1. orthorhombic Sc₃BN₄ [Imm2, no. 44]: r2SCAN meta-GGA hole mass (harmonic mean over directions) 0.763 m_e
2. monoclinic Mn₆InGa₃Al₂ [Cm, no. 8]: MS0 magnetic moment 1.3 μB per atom
3. orthorhombic In₂Te [Cmcm, no. 63], at 1 GPa: r2SCAN meta-GGA density of states within about 0.2 eV of the Fermi level 0.343 states/eV per atom
4. Fe2Pt5Zn [I4/mmm], no spin: HSE06 hybrid DFT density of states within about 0.4 eV of the Fermi level 0.503 states/eV per atom
5. orthorhombic HgZnSeTe [Pmn2₁, no. 31]: MS-B86bl (remark: doubtful: it includes the strain energy of another functional's geometry) formation energy -0.3 eV per atom
6. CdI2-type SiS₂ [P3̄m1, no. 164], at 2 GPa: HSE06+D3 calculated band gap 2.2 eV
7. rhombohedral Sc₄RhPt₂Pd [R3̄m, no. 166]: MACE-MPA-0 (machine-learned potential) (remark: without LO-TO splitting) highest zone-center phonon 221 cm⁻¹
8. orthorhombic Na₂SeO₄ [Cmcm, no. 63], -0.75% uniaxial strain along [010]: PET-OMat-S (machine-learned potential) energy relative to the unstrained cell 0.153 meV/atom, uniaxial stress, positive in tension -0.461 GPa
9. monoclinic GaAl₄B₃As₈ [Cm, no. 8], on the lattice of GaAl4B3P8: r2SCAN meta-GGA mean distance to the nearest neighbour 2.138 Å, mean distance from the As site to its first shell of neighbours 2.177 Å
10. rhombohedral CsK₂Au₃Sb₂ [R3̄m, no. 166]: r2SCAN meta-GGA hole mass (harmonic mean over directions) 0.388 m_e, median energy of the optical transitions 3.046 eV
11. cubic Ag₃Zn [Fm3̄m, no. 225]: AM05 density of states within about 0.2 eV of the Fermi level 0.276 states/eV per atom, mean Fermi velocity 13.55 10⁵ m/s
12. B2 RhIn, +3% biaxial strain in the (001) plane, other dimensions held: PET-OMAD-S (machine-learned potential) energy relative to the unstrained cell 26.81 meV/atom, mean in-plane stress, positive in tension 8.270 GPa
13. orthorhombic Fe₂PtAu₃Ir₂ [Pmmm, no. 47]: DFT (PBEsol) calculated band gap 0.0 eV
14. orthorhombic HMnOI [Pmc2₁, no. 26]: HSE06 hybrid DFT magnetic moment 0.0 μB per atom
15. tetragonal ordered NbW₀.₈Mo₀.₂ [P4/mmm, no. 123]: SevenNet-l3i5 (machine-learned potential) elastic constant C44 52.16 GPa, Poisson's ratio (Hill average) 0.400, longitudinal speed of sound in a polycrystal 4.990 km/s, transverse speed of sound in a polycrystal 2.034 km/s, elastic Debye temperature 266.2 K
16. CdB2O4 [Cccm]: HSE06 hybrid DFT calculated band gap 4.9 eV
17. epsilon-Fe2N-type W₂C: r2SCAN meta-GGA lattice constant a 5.235 Å, lattice constant c 4.748 Å, density 16.78 g/cm³, mean distance to the nearest neighbour 2.103 Å, shortest distance from W to its first shell of neighbours 2.099 Å, longest distance from W to its first shell of neighbours 2.119 Å; vs observed: a = 5.184, c = 4.721 Å (ε-Fe2N type, powder, quenched from 2370-2670 K, neutron diffraction); W2C (hexagonal): density 17.27 g/cm³
18. Na2LiNiH6 [Fm-3m], at 6 GPa: DFT-LDA density of states within about 0.2 eV of the Fermi level 0.254 states/eV per atom
19. orthorhombic Nb₃V₃Fe₂ [Fmmm, no. 69], Fmmm order with 75% unlike pairs: r2SCAN meta-GGA density of states within about 0.2 eV of the Fermi level 0.602 states/eV per atom
20. triclinic TiSOCl₆ [P1̄, no. 2], at 2 GPa: r2SCAN+D3(BJ) lattice constant a 5.844 Å, lattice constant b 7.254 Å, lattice constant c 10.47 Å, density 2.624 g/cm³, mean distance to the nearest neighbour 2.027 Å, shortest distance from Ti to its first shell of neighbours 2.177 Å; vs observed: TiSOCl6 (P-1): a = 6.179, b = 7.675, c = 10.714 Å (140 K, X-ray diffraction, on the paper's own axes)
21. trigonal Pb₃ZnSeTe₃ [P3m1, no. 156]: HSE06 hybrid DFT onset of strong absorption (10 per μm) 2.116 eV, reflectance at 589 nm 31.65 %, refractive index at 589 nm 3.510, extinction coefficient at 589 nm 0.446, refractive index at 193 nm 1.153, extinction coefficient at 193 nm 2.073
22. Nd3Pt2In3 [P-62m]: GAM spin polarisation near the Fermi level 83.77 %, largest spin moment on one atom 3.528 μB
23. tetragonal Sc₂TiPd [P4/mmm, no. 123]: N12-SX calculated band gap 0.0 eV
24. TeSe3O8 [Pm], +2% uniaxial strain along [010], other dimensions held: DD-r2SCANH calculated band gap 5.5 eV